Rb4SnGe3Sb2Bi2 (Cm) | HISS | volume: 36.0 Å³ per atom
orthorhombic RbAgH₂I₄ (I222) | r2SCAN | lattice constant a: 6.754 Å | lattice constant b: 8.821 Å | lattice constant c: 9.367 Å | density: 4.184 g/cm³ | mean distance to the nearest neighbour: 2.273 Å
Zn3CdO8 (R-3) | HSE06+BSE | binding energy of the lowest direct exciton: 0.973 eV | energy of the lowest bright exciton: 3.303 eV | refractive index at 589 nm with excitons: 1.955
trigonal GeAl₂ZrO₆ (P3̄m1) | TM | formation energy: -2.53 eV per atom
monoclinic Ag₂PbGeS₂Se₂ (C2) | PBEsol | electron effective mass: 0.44 electron masses
monoclinic calcium hafnium vanadium antimonide (Ca₂HfVSb₄) (P2/m) | PBEsol (remark: without LO-TO splitting) | highest zone-center phonon: 214 cm⁻¹
rhombohedral Ba₂IrCu intermetallic (R3m), at 2 GPa | r2SCAN | change in volume: -8.165 %
orthorhombic scandium zinc rhodium oxide (ScZnRhO₄) (Imma) | MACE-MPA-0 (machine-learned potential) | shear modulus (Hill average): 49.61 GPa | Young's modulus (Hill average): 134.5 GPa | Poisson's ratio (Hill average): 0.356 | longitudinal speed of sound in a polycrystal: 6.296 km/s | transverse speed of sound in a polycrystal: 2.980 km/s | elastic Debye temperature: 438.8 K
orthorhombic La₂PtAgZn₄ intermetallic (Amm2) | r2SCAN | density of states within about 0.2 eV of the Fermi level: 0.510 states/eV per atom
CsRbTe (P4/nmm) | r2SCAN | electron effective mass: 0.33 electron masses
Ba2CuNiGe6 (Amm2), on the lattice of Ba2CuAgGe6 | HSE06 | calculated band gap: 0.00 eV
tetragonal Zn₂GeSiN₄ (I4̄), -1% (001) biaxial strain | r2SCAN | strain normal to the (001) plane: 1.132 %
tetragonal Sr₂ZnS₂F₂ (P4̄m2) | LDA | calculated band gap: 2.71 eV
KNa2P (Pmmn) | HSE06 | lattice constant a: 4.923 Å | lattice constant b: 6.445 Å | lattice constant c: 7.080 Å | density: 1.716 g/cm³ | mean distance to the nearest neighbour: 3.062 Å | shortest distance from P to its first shell of neighbours: 2.926 Å
orthorhombic Ca₂RuIrGaSi (Pmm2), applied [010]–[100] shear of +2.25% | r2SCAN (remark: without LO-TO splitting) | highest zone-center phonon: 359 cm⁻¹
tetragonal YPd₆Zn intermetallic (P4/mmm) | r2SCAN-L | density of states within about 0.2 eV of the Fermi level: 0.912 states/eV per atom
Ba₂GdSbO₆ double perovskite | MACE-MPA-0 (machine-learned potential) | volume: 15.8 Å³ per atom
orthorhombic ordered Mg₀.₅Zn₀.₅O (Pmn2₁) | r2SCAN | formation energy: -2.22 eV per atom
tetragonal WRuCo₂ intermetallic (P4/mmm) | BEEF-vdW | volume: 12.7 Å³ per atom
Sb2Se2Te (R-3m), -3% uniaxial strain along [11-20], other dimensions held | rVV10 | energy relative to the unstrained cell: 7.114 meV/atom | uniaxial stress, positive in tension: -2.613 GPa
trigonal zinc titanium oxide (Zn₂TiO₄) (P3̄m1) | r2SCAN (remark: without LO-TO splitting) | highest zone-center phonon: 758 cm⁻¹; vs measured: Zn2TiO4 (alloy, Fd-3m): highest zone-centre phonon = 721 cm⁻¹ (295 K, polarized Raman)
trigonal ordered Hf₀.₅Ti₁.₅Si (P3̄m1) | r2SCAN | volume: 15.8 Å³ per atom
Hg2ZnSeTe2 (Imm2) | r2SCAN | volume: 31.0 Å³ per atom
triclinic Bi₂In₂S₅O (P1), (010) biaxial strain, ε_∥ = -2.25%, ε_⊥ = 0 | PBEsol | calculated band gap: 1.22 eV
ZrPtSi (F-43m) | LDA | calculated band gap: 1.36 eV
FrYTe2 (P63/mmc) | PBEsol | hole mass (harmonic mean over directions): 0.404 m_e
rhombohedral zinc indium aluminum oxide (Zn₂InAl₃O₈) (R3̄m) | r2SCAN | lattice constant a: 5.785 Å | lattice constant c: 14.82 Å | density: 5.274 g/cm³ | mean distance to the nearest neighbour: 1.943 Å
tetragonal zirconium lead telluride (ZrPbTe) (P4/nmm) | N12-SX | calculated band gap: 0.00 eV
FeSbS (P21/c) | LDA | volume: 15.6 Å³ per atom; vs measured: volume = 16.63 Å³/atom (diffraction)
Ag2BiAsO6 (C2) | PBEsol | elastic Debye temperature: 247.9 K
Ga2AlP3 (C222) | PBEsol | formation energy: -0.46 eV per atom
tetragonal Sc₂AsN (P4/mmm) | r2SCAN | volume: 16.3 Å³ per atom